DFT results

Within PBEsol, hcp magnesium is found to have a volume of 22 A^3/atom. In experiments on it, the volume is 23.24 Å³/atom (diffraction). WMoC2 in P-6m2 was studied in SevenNet-0 (machine-learned potential), where its volume equals 11 A^3/atom. CuAu-ordered Ga2PAs in P-4m2 (-3% biaxial strain in the (001) plane) was studied in PBE+D3 (remark: doubtful), where its volume equals 21 A^3/atom. Sn3GeO8 in Immm was studied in PBEsol+D3(BJ), where its volume equals 12 A^3/atom. Within PET-OMAD-S (machine-learned potential), ordered Sr0.75Ca0.25S in No. 221 is found to have a volume of 26 A^3/atom. Within PET-OMAD-S (machine-learned potential), AlB2-type TaB2 in P6/mmm is found to have a volume of 9 A^3/atom. As measured, TaB2 (P6/mmm) has a volume of 8.98 Å³/atom (diffraction). Within CHGNet 0.3.0 (machine-learned potential), hcp hafnium in No. 194 (at 2 GPa) is found to have a volume of 22 A^3/atom. As measured, Hf (P63/mmc) at ambient pressure has a volume of 22.38 Å³/atom (diffraction). rocksalt titanium carbide in No. 225 (at 3 GPa) was studied in MEAM (force field), where its volume equals 11 A^3/atom. Experimentally, TiC (Fm-3m) at ambient pressure has a volume of 10.13 Å³/atom (diffraction).